First-principles data

| Compound | Space group | System | Method | Remark | Result | measured |
|---|---|---|---|---|---|---|
| Cu$_{3}$Ni$_{3}$In$_{2}$Sb$_{2}$ | No. 25 | keeping the Pd$_{3}$Ni$_{3}$In$_{2}$Sb$_{2}$ lattice | DFT (PBE) | - | N(E) within ~0.2 eV of E$_{F}$ 0.389 states/eV per atom | - |
| BiSbO2Te2 | Cmmm | - | r2SCAN meta-GGA | - | N(E) within ~0.2 eV of E$_{F}$ 0.327 states/eV per atom | - |
| delta′-NbN | P63/mmc | - | DFT (PBEsol) | - | N(E) within ~0.2 eV of E$_{F}$ 0.206 states/eV per atom; ⟨v$_{F}$⟩ 4.713 10⁵ m/s | - |
| La$_{2}$CoAlO$_{6}$ | No. 123 | at 4 gigapascals | DFT (PBE) | doubtful | N(E) within ~0.2 eV of E$_{F}$ 0.198 states/eV per atom; max. atomic spin moment m$_{s}$ 0.000 μ_B; spin polarization ratio near the Fermi energy -22.31 % | - |
| CaAgZn | No. 12 | (001) in-plane biaxial strain of -0.75% | WC | - | N(E) within ~0.2 eV of E$_{F}$ 0.550 states/eV per atom; strain energy 0.888 meV per atom; direction-averaged in-plane stress σ$_{ip}$ (positive for tension) -0.889 GPa | - |
| B2 CoGa | No. 221 | (110) in-plane biaxial strain of +3% | DFT (PBEsol) | - | N(E) within ~0.2 eV of E$_{F}$ 0.611 states/eV per atom; ⟨v$_{F}$⟩ 2.767 10⁵ m/s; strain energy 20.61 meV per atom; direction-averaged in-plane stress σ$_{ip}$ (positive for tension) 8.836 GPa | - |
| TiAl$_{2}$ | No. 65 | - | optB88-vdW | - | N(E) within ~0.2 eV of E$_{F}$ 0.439 states/eV per atom | - |
| CrNbCN | No. 160 | +4.5% shear, axes [11$\bar{2}$0] and [1$\bar{1}$00] | DFT (PBE) | - | N(E) within ~0.2 eV of E$_{F}$ 0.338 states/eV per atom; max. atomic spin moment m$_{s}$ 2.081 μ_B; strain energy 11.06 meV per atom; shear stress 7.784 GPa | - |
| indium monosulfide | No. 225 | - | r²SCAN+D3(BJ)-ATM+SOC | - | N(E) within ~0.2 eV of E$_{F}$ 0.463 states/eV per atom | - |
| FePd$_{2}$PtNi$_{4}$ | No. 99 | keeping the FeCo$_{2}$PtNi$_{4}$ lattice | DFT (PBE) | - | N(E) within ~0.2 eV of E$_{F}$ 1.166 states/eV per atom; spin polarization ratio near the Fermi energy -50.35 %; max. atomic spin moment m$_{s}$ 2.884 μ_B | - |
| GeSiSb$_{2}$Cl$_{2}$ | No. 25 | keeping the GeSiBi$_{2}$Cl$_{2}$ lattice | DFT-LDA | - | N(E) within ~0.2 eV of E$_{F}$ 0.350 states/eV per atom | - |
| LiLaAg$_{2}$ | No. 123 | uniaxial strain ε = -1.6% along [110] | rSCAN | - | N(E) within ~0.2 eV of E$_{F}$ 0.647 states/eV per atom; ⟨v$_{F}$⟩ 5.309 10⁵ m/s; strain energy 0.466 meV per atom; uniaxial stress σ (positive in tension) -0.384 GPa | - |
| Y$_{2}$FeAlO$_{6}$ | No. 123 | at 12 gigapascals | PBE+U | - | N(E) within ~0.2 eV of E$_{F}$ 0.043 states/eV per atom; spin polarization ratio near the Fermi energy -8.09 %; max. atomic spin moment m$_{s}$ 4.244 μ_B | - |
| Mg$_{3}$CuO$_{4}$ | No. 12 | - | DFT (PBEsol) | - | N(E) within ~0.2 eV of E$_{F}$ 0.403 states/eV per atom; spin polarization ratio near the Fermi energy -99.68 %; max. atomic spin moment m$_{s}$ 0.593 μ_B | - |
| rock-salt indium nitride | - | - | optB86b-vdW | - | N(E) within ~0.2 eV of E$_{F}$ 0.013 states/eV per atom; polycrystalline shear modulus in the Voigt-Reuss-Hill approximation 99.40 GPa; Hill Young's modulus E$_{H}$ 249.3 GPa; elastic stiffness c11 272.4 GPa; elastic stiffness c12 117.0 GPa; elastic stiffness c44 117.3 GPa | - |
| β-lithium aluminide | - | (001) in-plane biaxial strain of +1.5% | revPBE | - | N(E) within ~0.2 eV of E$_{F}$ 0.181 states/eV per atom; ⟨v$_{F}$⟩ 5.753 10⁵ m/s; strain energy 1.527 meV per atom; direction-averaged in-plane stress σ$_{ip}$ (positive for tension) 1.026 GPa | - |
| CrMoN$_{2}$ | No. 164 | uniaxial strain ε = +0.75% along [1$\bar{1}$00] | DFT (PBEsol) | - | N(E) within ~0.2 eV of E$_{F}$ 0.659 states/eV per atom; ⟨v$_{F}$⟩ 4.471 10⁵ m/s; strain energy 0.801 meV per atom; uniaxial stress σ (positive in tension) 3.886 GPa | - |
| Mo$_{2}$AlC MAX phase | - | - | DFT (PBEsol) | - | N(E) within ~0.2 eV of E$_{F}$ 0.516 states/eV per atom | - |
| Ni2CuSn | F-43m | at 1.5 GPa | r²SCAN+rVV10 | - | N(E) within ~0.2 eV of E$_{F}$ 0.520 states/eV per atom; ⟨v$_{F}$⟩ 6.555 10⁵ m/s | - |
| Mn2AlB2 MAB phase | Cmmm | - | DFT (PBEsol) | - | N(E) within ~0.2 eV of E$_{F}$ 0.538 states/eV per atom; spin polarization ratio near the Fermi energy 20.05 %; max. atomic spin moment m$_{s}$ 0.357 μ_B; free-carrier plasma energy averaged over all directions 2.647 eV; product of resistivity and electron mean free path, averaged over directions 17.76 10⁻¹⁶ Ω m² | ordered moment = 0.71 μB (for Mn, 1.6 K, neutron powder diffraction) |
| TaTiN2 | P4/mmm | +0.8% biaxial strain in the (001) plane | r2SCAN meta-GGA | - | N(E) within ~0.2 eV of E$_{F}$ 0.428 states/eV per atom; ⟨v$_{F}$⟩ 8.661 10⁵ m/s; strain energy 3.037 meV per atom; direction-averaged in-plane stress σ$_{ip}$ (positive for tension) 6.057 GPa | - |
| Hg2PBr | R3m | - | PBE+D3(BJ) | - | N(E) within ~0.2 eV of E$_{F}$ 0.132 states/eV per atom | - |
| Co$_{2}$Al$_{3}$ | No. 166 | - | DFT (PBE) | - | N(E) within ~0.2 eV of E$_{F}$ 0.657 states/eV per atom; spin polarization ratio near the Fermi energy -23.89 %; max. atomic spin moment m$_{s}$ 0.655 μ_B | - |
| PtMoTe4 | P-6m2 | - | rev-vdW-DF2 | - | N(E) within ~0.2 eV of E$_{F}$ 0.450 states/eV per atom | - |